First-principles data

| compound | space group | case | measured | theory | remark | result |
|---|---|---|---|---|---|---|
| TaWSe₂Te₂ | P6̄m2, No. 187 | ε_[11̄00] = -2%, uniaxial | - | rev-vdW-DF2 | - | a-axis lattice constant 3.438 Å; unit cell dimension c 13.54 Å; ρ 9.206 g cm⁻³; avg. NN distance r_NN 2.659 Å; shortest Se nearest-neighbour distance 2.598 Å; distance from Se to its farthest first-shell neighbor 2.615 Å |
| FeBiO₃ | R3c, No. 161 | - | volume 12.48 Å³/atom (diffraction) | PBEsol | not the ground state | mean atomic volume 11.5 Å^3/atom |
| Hf2TiC3 | P-3m1 | - | - | PBE | - | mean atomic volume 11.8 Å^3/atom |
| In₂GaAlSb₄ | Pmm2, No. 25 | - | - | PET-OMAD-S (machine-learned potential) | - | bulk modulus B_0 44 GPa |
| Li₃Pb | Fm3̄m, No. 225 | - | - | PBE | without LO-TO splitting | highest phonon wavenumber at q = 0 (without LO–TO splitting) 330 cm⁻¹ |
| NbWAl₁₀ | P312, No. 149 | biaxially strained by +1% in the (0001) plane | - | MACE-MPA-0 (machine-learned potential) | - | E_strain 2.573 meV/atom; direction-averaged in-plane stress σ_ip (positive for tension) 2.607 GPa |
| PdSn₄ | Ccce, No. 68 | ε_[001] = -1.5%, uniaxial | - | r²SCAN | - | distance from Sn to its farthest first-shell neighbor 2.806 Å; mean transverse strain ε_trans 0.528 % |
| MoZrSe₄ | P6̄m2, No. 187 | - | - | LDA | doubtful: it includes the strain energy of another functional's geometry | formation energy -0.88 eV atom⁻¹ |
| LiCu₂ | P6/mmm, No. 191 | - | - | PBE | doubtful | average v_F 9.067 10⁵ m/s |
| LaAgHf₂O₆ | P4/mmm, No. 123 | under 8 GPa | - | PBE | - | theoretical band gap 1.64 eV |
| bct Sn | I4/mmm, No. 139 | - | - | PBEsol | - | electronic density of states near the Fermi level (within about 0.2 eV) 0.514 states/eV per atom; average v_F 15.49 10⁵ m/s; c11 66.36 GPa; c12 49.91 GPa; c13 54.08 GPa; c33 50.05 GPa |
| PtCu₂ | C2/m, No. 12 | biaxially strained by +2% in the (001) plane | - | MEAM (force field) | - | E_strain 6.684 meV/atom; direction-averaged in-plane stress σ_ip (positive for tension) 4.074 GPa |
| GeGa₂Te₄ | I4̄m2, No. 119 | - | - | PBEsol | without LO-TO splitting | highest phonon wavenumber at q = 0 (without LO–TO splitting) 166 cm⁻¹ |
| Au₃CdPb | P3m1, No. 156 | ε_[112̄0] = -0.5%, uniaxial | - | PBEsol | - | mean transverse strain ε_trans 0.243 % |
| modified-fluorite RuO₂ | - | - | bulk modulus 399 GPa (cubic Pa-3) | SevenNet-0 (machine-learned potential) | - | bulk modulus B_0 272 GPa |
| Zr₂HfSnTe₈ | - | two-dimensional (2D) nanosheet, strained +1.6% along both in-plane axes | - | MACE-MPA-0 (machine-learned potential) | - | E_strain 3.297 meV/atom; mean in-plane stress (σ_xx + σ_yy)/2 (negative in compression) 0.652 N/m |